When monoclinic Co2Cu6NiPt3 [C2/m] is calculated with SevenNet-0 (machine-learned potential), the volume per atom is 13.0 Å3/atom.
We ran SG4 on double perovskite AlO6Sr2Ta [Fm-3m] and found that its volume per atom is 11.8 Å3/atom.
When trigonal S6Sn3Te2Ti [P3m1] is calculated with optPBE-vdW, the volume per atom is 25.5 Å3/atom.
When C11b AlCr2 (+1% [100] uniaxial strain) is calculated with HSE12, the volume per atom is 12.2 Å3/atom.
As measured, unstrained CuNbO3 (C2/m) has a volume of 13.54 Å³/atom (diffraction). When monoclinic CuNbO3 [C2/m] (ε_biax = -1% in the (001) plane) is calculated with PBEsol, the volume per atom is 13.6 Å3/atom.
We ran r2SCAN on hexagonal N2WZr [P-6m2] and found that its volume per atom is 12.8 Å3/atom.
When cubic ordered Ge2.5Si0.5N4 [F-43m] (ε_biax = +1.5% in the (111) plane) is calculated with PBEsol, the volume per atom is 9.9 Å3/atom.
When monoclinic As2AuGe [C2/m] (ε_biax = +1.5% in the (010) plane) is calculated with r2SCAN, the volume per atom is 20.6 Å3/atom.
When tetragonal NiPdTi4 [P4/mmm] is calculated with HSE06, the volume per atom is 15.1 Å3/atom.
We ran r2SCAN on tetragonal GaSiSrZn2 [I4mm] (+2.4% [100] uniaxial strain) and found that its volume per atom is 19.7 Å3/atom.
When rhombohedral S2Zr [R-3m] is calculated with LDA, the volume per atom is 21.3 Å3/atom.
When unstrained GaN (P63mc) is measured, the volume is 11.52 Å³/atom (diffraction). We ran GFN1-xTB (tight binding) on cubic GaN (ε_biax = +1% in the (110) plane) and found that its volume per atom is 13.1 Å3/atom.
Measurements on unstrained O7V2Zn2 (C2/m) find a volume of 12.71 Å³/atom (diffraction). We ran r²SCAN+rVV10 on α-O7V2Zn2 [C2/c] (-0.5% [001] uniaxial strain) and found that its volume per atom is 12.8 Å3/atom.
We ran r2SCAN on monoclinic Br2CoF2K2 [C2/m] (ε_biax = +1% in the (001) plane) and found that its volume per atom is 22.8 Å3/atom.
When trigonal Mg2N2Sr [P-3m1] (ε_biax = +1% in the (0001) plane) is calculated with vdW-DF, the volume per atom is 15.5 Å3/atom.
In the lab, Cu2O (Pn-3m) at ambient pressure shows a volume of 12.97 Å³/atom (diffraction). When cuprite (Cu2O) (under 8 GPa) is calculated with PET-OMAD-S (machine-learned potential), the volume per atom is 11.9 Å3/atom.
We ran PBEsol on monoclinic AlNbO4 [P2/c] and found that its volume per atom is 10.0 Å3/atom.
We ran r²SCAN+D3(BJ) on monoclinic HfS3 [P21/m] (+3% [010] uniaxial strain) and found that its volume per atom is 20.7 Å3/atom.
We ran r2SCAN on orthorhombic Al5NbTi2 [Pmm2] and found that its volume per atom is 15.9 Å3/atom.
Measurements on BaNiO3 (P63mc) find a volume of 13.20 Å³/atom (diffraction). When BaNiO3 [P63mc] is calculated with mBEEF, the volume per atom is 13.5 Å3/atom.
We ran r²SCAN+D4 on Mg2CdZn2Te5 [I-4m2] and found that its volume per atom is 31.5 Å3/atom.
When cubic Al2Ru [Fm-3m] is calculated with HSE06, the volume per atom is 16.3 Å3/atom.
Experimentally, MoSi2 (I4/mmm) has a volume of 13.42 Å³/atom (diffraction). When MoSi2 [P4/mmm] is calculated with SevenNet-l3i5 (machine-learned potential), the volume per atom is 15.7 Å3/atom.
When hexagonal ordered Si0.5Sn0.5 [P-6m2] (ε_biax = +0.8% in the (0001) plane) is calculated with GFN1-xTB (tight binding), the volume per atom is 27.4 Å3/atom.
We ran EAM (force field) on orthorhombic AlCuW2 [Pmmm] and found that its volume per atom is 16.0 Å3/atom.
We ran PBEsol on tetragonal LiRh2Ti [P4/mmm] and found that its volume per atom is 13.1 Å3/atom.
We ran HSE12 on cubic Ag7Sn [Fm-3m] and found that its volume per atom is 18.3 Å3/atom.
In experiments on ZnS (P63mc), the volume is 19.76 Å³/atom (10-layer polytype, diffraction). We ran Stillinger-Weber (force field) on 10H-ZnS [P63mc] and found that its volume per atom is 19.7 Å3/atom.
We ran LDA on tetragonal C4MgN4PbS4 [I-4] (remark: doubtful: it relaxed to a cell whose proportions differ from the given one's by over 8%) and found that its volume per atom is 17.5 Å3/atom.
When monoclinic IrSiTe [P21/c] is calculated with PET-MAD-S 1.6 (machine-learned potential), the volume per atom is 19.4 Å3/atom.
When trigonal AlCNSi [P3m1] (ε_biax = +1.2% in the (0001) plane) is calculated with vdW-DF-cx, the volume per atom is 10.8 Å3/atom.
We ran r2SCAN on VWGe2Si2 [P4mm] and found that its volume per atom is 13.9 Å3/atom.